Computed values

[HSE06] β-Ge3N4(0001) surface (space group P63/m, No. 176), thickness t = 6.2 Å: electron affinity = 4.70 eV
[PBEsol] wurtzite CdS (space group P63mc): volume per atom = 24.8 Å³ per atom [lab value: volume 25.12 Å³/atom (diffraction)]